Simulation summary

(110)-oriented CuMnCrO4 surface in Imma, orthorhombic, outermost layer Cu, subsurface 2 O, from the bulk band edges | HSE06 hybrid DFT | ionization energy: 4.56 eV
(011)-oriented α-SnSe surface, outermost layer Sn, subsurface Se, from the bulk band edges | r2SCAN+rVV10 | ionization energy: 4.76 eV; vs lab value: SnSe (orthorhombic (GeS-type, Pnma)): ionisation energy 4.92 eV ((100) face, XPS secondary cut-off)
BaMnO(BO3) in Pnma, (101) surface, ending in O (out of BaO3) over B, Ba, BaO2 (out of BaO3) and O, from the bulk band edges | r2SCAN+U | ionization energy: 4.22 eV
Cs2ZnBr4 in Pnma, (010) surface, ending in Br over Cs2ZnBr2, from the bulk band edges | r2SCAN+rVV10 | ionization energy: 6.80 eV
hocartite (Ag2FeSnS4), (110) surface plane, outermost layer FeSnS2, subsurface Ag2S2, from the bulk band edges | r2SCAN meta-GGA | ionization energy: 5.94 eV
(100)-oriented Cu(OH)F surface in P2_1/c, monoclinic, outermost layer H, subsurface F, from the bulk band edges | HSE06 hybrid DFT | ionization energy: 6.93 eV
(001)-oriented EuBi2O4Br surface in P4/mmm, tetragonal, outermost layer half a plane of Br, subsurface Bi, from the bulk band edges | HSE06 hybrid DFT | ionization energy: 7.43 eV
(0001)-oriented LiSrP surface in P6_3/mmc, hexagonal, outermost layer half a plane of Sr, subsurface LiP, from the bulk band edges | r2SCAN meta-GGA (remark: The ionisation energy lies outside the usual range, so it may be wrong) | ionization energy: 1.59 eV
(101)-oriented BiGa2S4 surface in P4/nnc, tetragonal, outermost layer half a plane of S, subsurface half a plane of Ga, half a plane of S, S, Ga, S and Bi, from the bulk band edges | HSE06 hybrid DFT | ionization energy: 6.83 eV
(010)-oriented orthorhombic perovskite CaZrO3 surface, outermost layer CaO, subsurface O, from the bulk band edges | HSE06 hybrid DFT | ionization energy: 5.72 eV
(21-30)-oriented hexagonal GdInO3 surface, outermost layer In0.5O (out of GdInO3), subsurface half a plane of O, GdIn0.5O (out of GdInO), half a plane of O and GdInO3, from the bulk band edges | HSE06 hybrid DFT | ionization energy: 6.44 eV
AuInSe2 in I-42m, (103) surface, ending in Se over In, from the bulk band edges | r2SCAN+rVV10 | ionization energy: 6.03 eV
(112)-oriented BaSnS3 surface in Pnma, orthorhombic, outermost layer 2 S, subsurface 2 S and Sn, from the bulk band edges | HSE06 hybrid DFT | ionization energy: 5.88 eV
(100)-oriented BaMgSi surface in Pnma, orthorhombic, outermost layer Ba, subsurface Mg, from the bulk band edges | HSE06 hybrid DFT (remark: The ionisation energy lies outside the usual range, so it may be wrong) | ionization energy: 1.74 eV
(311)-oriented half-Heusler YPtSb surface, outermost layer half a plane of Y, subsurface Sb, from the bulk band edges | HSE06 hybrid DFT | ionization energy: 3.11 eV
(0001)-oriented Mg3Sb2 surface in P-3m1, trigonal, outermost layer Mg, subsurface Sb, from the bulk band edges | r2SCAN+rVV10 | ionization energy: 3.52 eV; vs lab value: Mg3Sb2 (P-3m1): ionisation energy 3.8 eV (photoemission threshold)